compound; symmetry; case; experiment; functional; result
α-Bi2O3; -; -; volume 16.51 Å³/atom (diffraction); PET-OMat-S (machine-learned potential); volume 17 Å³ per atom
CeCuGe; P63/mmc; -1.6% biaxial strain in the (0001) plane; -; PET-OMat-S (machine-learned potential); lowest optical phonon at the zone centre (negative if imaginary) 87.66 cm⁻¹
rhombohedral Mn3Fe5; R32; -; -; HSE; lowest optical phonon at the zone centre (negative if imaginary) -786.5 cm⁻¹
rhombohedral ordered Mg0.25Cd0.75Te; R3m; -; -; r²SCAN+D3(BJ); "lowest optical phonon at the zone centre (negative if imaginary) 23.66 cm⁻¹; mean electronic relative permittivity 6.737; long-wavelength refractive index (mean over directions) 2.596"
orthorhombic Cd2Zn3S3Se2; Imm2; (010) in-plane biaxial strain of +1%; -; r²SCAN+D3(BJ)-ATM; "energy relative to the unstrained cell 1.640 meV/atom; mean in-plane stress, positive in tension 1.151 GPa"
tetragonal InSb2O4Br; P4/mmm; -; -; r²SCAN+D4; mean electron mass 0.26 electron masses
tetragonal WRhCu2; P4/mmm; -; -; PET-MAD-S 1.6 (machine-learned potential); lowest optical phonon at the zone centre (negative if imaginary) 113.0 cm⁻¹
orthorhombic RhAl3; Cmcm; -; -; LDA; volume 14 Å³ per atom